Calculations on C₁₄H₁₆N₂O₆ in P-1, No. 2 with r2SCAN+D3(BJ)-ATM yield a calculated bandgap of 1.92 eV.

Calculations on ScGaBr₆ in Fm-3m, No. 225 with PET-MAD-S 1.6+D3(BJ) (machine-learned potential) yield a cell volume per atom of 34.2 A^3/atom.

With r²SCAN, we obtain for Nb5Se4 in I4/m a cell volume per atom of 18.9 A^3/atom.

Experimentally, Cu2HgSnSe4 (I-42m) has a volume of 24.25 Å³/atom (diffraction). With PBEsol, we obtain for kesterite Cu₂HgSnSe₄ a cell volume per atom of 24.3 A^3/atom.

With HSE06+D3(BJ), we obtain for C₄H₉As₇ in P2₁/m, No. 11 (remark: doubtful) a calculated minimum direct band gap of 0.443 eV.

Calculations on SrPtTeO6 in P312 with SevenNet-l3i5 (machine-learned potential) yield a minimum optical phonon frequency ω_min at the Γ point (imaginary modes negative) of 112.8 cm-1.

With LDA, we obtain for hexachlorobenzene (perchlorobenzene) (remark: doubtful) an electron effective mass m* of 0.74 m0.

With r²SCAN, we obtain for GeSi12C in R3m (+1.5% biaxial strain in the (0001) plane) a density of states within about 0.4 eV of the Fermi energy of 0.045 states/eV per atom, a strain energy of 5.853 meV per atom and an average in-plane stress (tensile positive) of 3.245 GPa.

With SOGGA, we obtain for Co₅PdNi₂ in R3m, No. 160 (at 10 GPa) a calculated bandgap of 0.00 eV.

Calculations on NaLiZnTe₂ in I-4m2, No. 119 with PET-OMAD-S (machine-learned potential) (remark: without LO-TO splitting) yield a top zone-centre optical mode of 347 cm-1.

Calculations on ordered Zr₀.₇₅Ti₀.₂₅Se₂ in Cmmm, No. 65 (+3% [010] uniaxial strain, lateral dimensions fixed) with HSE06 yield a calculated bandgap of 0.58 eV.

With HSEsol, we obtain for C5H12N2S in P21/c a calculated minimum direct band gap of 5.103 eV and a hole effective mass (harmonic mean over directions) of 3.190 m0.

Calculations on AgTlCoCl4 in I-4 (spins parallel) with PBEsol+U yield a largest on-site spin moment of 2.540 Bohr magnetons.

With HSE06, we obtain for Al₅InP₂As₄ in P3m1, No. 156 (uniaxially strained by +1% along [1-100]) a cell volume per atom of 23.0 A^3/atom.

Calculations on Bi₂AlS₄I in C2/m, No. 12 with TM yield a calculated minimum direct band gap of 1.584 eV.

With r²SCAN, we obtain for CoNiCuAl₂ in P3m1, No. 156 (at 9 GPa) a volume change of -5.192 %.

With HSE06, we obtain for UCo₂Ge₂ in I4/mmm, No. 139 (under biaxial strain of +0.8% in the (001) plane) a magnetic moment per atom of 1.12 μ_B/atom.

With SOGGA11, we obtain for Nb₄VB₆ in Cmmm, No. 65 a cell volume per atom of 10.6 A^3/atom.

Calculations on ordered Y₃Sc₀.₅In₀.₅N₄ in P2/m, No. 10 with SOGGA11-X yield a calculated minimum direct band gap of 3.178 eV and a median optical transition energy of 8.441 eV.

Calculations on Ba₂InBi₅ in I4mm, No. 107 (uniaxially strained by -1.2% along [110]) with HSE06 yield a calculated bandgap of 0.00 eV.

With HSE06, we obtain for Mg3NiO4 in Cmmm a calculated bandgap of 5.02 eV.

With r²SCAN, we obtain for Si2GeC3 in Cm (+0.8% biaxial strain in the (100) plane) an a-axis lattice constant of 31.16 Å, a unit-cell parameter b of 3.153 Å, a unit-cell edge length c of 5.459 Å, a ρ of 4.146 g/cc, an average nearest-neighbor distance of 1.902 Å and a minimum distance from Ge to its nearest neighbors of 1.945 Å.

Calculations on Mn₂V₃GaS₈ in R-3m, No. 166 with HSE06 (remark: not the ground state) yield a cell volume per atom of 19.2 A^3/atom.

Calculations on cubic cesium hexaiodozirconate (lattice fixed to that of Cs₂UI₆) with PBEsol yield an average nearest-neighbor distance of 3.143 Å and an average nearest-neighbor distance at the 6-coordinate Zr site of 2.854 Å.

Calculations on HfRuRhIn in P-43m, No. 215 with HSE06 yield a calculated bandgap of 0.00 eV.

With rVV10, we obtain for C₁₄H₁₄N₄O₆ in P-1, No. 2 (uniaxially strained by -2.4% along [010]) a strain energy of 0.248 meV per atom and a σ_uniaxial (tensile > 0) of -0.376 GPa.

Experiment gives In (I4/mmm) a band gap of 0 eV (a metal, no gap). Calculations on face-centered tetragonal indium metal with M06-SX yield a calculated bandgap of 0.00 eV.

Calculations on Pd₃InSn₂ in P-6m2, No. 187 with SOGGA11 (remark: without LO-TO splitting) yield a top zone-centre optical mode of 216 cm-1.

With PET-OMat-S (machine-learned potential), we obtain for NiCo₃Ag₃Cu in P-4m2, No. 115 (remark: without LO-TO splitting) a top zone-centre optical mode of 232 cm-1.

Calculations on YAgSe₂ in P-42₁m, No. 113 with PBEsol yield a calculated bandgap of 0.94 eV.

Calculations on alpha-tetrathiafulvalene (C₆H₄S₄) in P2₁/c, No. 14 (at 0.5 GPa) with HSE06+D3(BJ) yield a calculated minimum direct band gap of 2.107 eV and a hole effective mass (harmonic mean over directions) of 1.887 m0.

With GFN1-xTB (tight binding), we obtain for B4P3As in P3m1 a hole effective mass (harmonic mean over directions) of 0.283 m0, a Voigt–Reuss–Hill shear modulus of 136.2 GPa, an aggregate Young's modulus Y (VRH) of 318.6 GPa, a single-crystal elastic constant C11 of 358.9 GPa and a single-crystal elastic constant C12 of 74.51 GPa.